DFT (PBE) predicts that Gd2S3-type scandium sesquioxide has a net magnetic moment of 0.00 μB per atom.
HSEsol gives NaLi$_{4}$GaS$_{4}$ (I$\bar{4}$) a net magnetic moment of 0.00 μB per atom.
DFT (r2SCAN) gives KRu3O6 (P-1) a net magnetic moment of 0.00 μB per atom.
DFT (r2SCAN) gives Zr$_{2}$As (I4/mmm) a formation energy of -1.01 eV per atom.
r2SCAN+rVV10 gives Cs2HgGeTe4 (I-42m) a bulk modulus of 19 GPa.
the learned potential PET-OMATPES, at its own relaxed structure and not DFT's gives MnPd$_{2}$O$_{6}$ (P2/m) a volume in a learned potential, at its own relaxed structure of 10.89 Å³ per atom, a formation energy in a learned potential, at its own relaxed structures of -0.916 eV per atom and an energy above rivals in a learned potential, at its own relaxed structures of 27 meV per atom.
DFT (r2SCAN) predicts that MgFeGe (Pnma) has a volume of 16.3 Å³ per atom.
DFT (PBE) predicts that strontium magnesium tungstate (I4/m) has a net magnetic moment of 0.00 μB per atom.
DFT (PBE) predicts that ZrNiGa (P$\bar{6}$2m) has a shear modulus of 75 GPa and a Young's modulus of 191 GPa.
r2SCAN+rVV10 gives KLiLa$_{2}$O$_{4}$ (Pmc2$_{1}$) a density of 4.84 g/cm³ and a cohesive energy of 5.69 eV/atom.
DFT (PBE) predicts that Na$_{4}$CoO$_{3}$ (Cc) has a volume of 15.0 Å³ per atom. As measured, it has a volume of 14.67 Å³/atom (diffraction).
DFT (r2SCAN) predicts that LiTlPdF6 (P-31c) has a computed least direct gap of 1.98 eV.
r2SCAN+rVV10 predicts that CrI2 (Cmc21) has a volume of 33.4 Å³ per atom. Experimentally, it has a volume of 33.43 Å³/atom (diffraction).
DFT (r2SCAN) gives CsNaTe (P4/nmm) a formation energy of -1.24 eV per atom.
DFT (r2SCAN) gives LiMn$_{4}$O$_{5}$ (C2/m) a net magnetic moment of 0.00 μB per atom.
DFT (r2SCAN) predicts that LiTi$_{4}$Ga$_{5}$ (P4/m) has a volume of 15.2 Å³ per atom.
DFT (r2SCAN) gives a Ta$_{4}$CoAs(112) slab (I422) (no spin) a work function of 4.02 eV.
r2SCAN+rVV10 predicts that ytterbium sesquioxide (C2/m) has a formation energy of -3.51 eV per atom. Experimentally, Yb2O3 (body-centred cubic, Ia-3) has a formation enthalpy of -433.7 kcal/mol, or -3.761 eV/atom (298 K).
DFT (r2SCAN) gives YTa3Ru2 (P4/mmm) a net magnetic moment of 0.00 μB per atom.
HSEsol predicts that BiCuTeBr$_{2}$ (P3m1) has a formation energy of -0.48 eV per atom.
DFT (r2SCAN) gives CuIrTeSe3 (P21) a volume of 20.0 Å³ per atom.
DFT (r2SCAN) predicts that dilead trioxide (P2$_{1}$/c) has a density of 9.82 g/cm³, an energy above competing phases of 9 meV/atom and a cohesive energy of 3.93 eV/atom. When it is measured, the density is 10.05 g/cm³ (298 K).
DFT (r2SCAN) predicts that zinc monoxide has a formation energy of -1.63 eV per atom. In the lab, it shows a formation enthalpy of -350.5 kJ/mol, or -1.816 eV/atom (hexagonal, 298 K).
r2SCAN+U predicts that KFe2SbO5 (P2/c) has a density of 4.31 g/cm³ and an energy above competing phases of 63 meV/atom.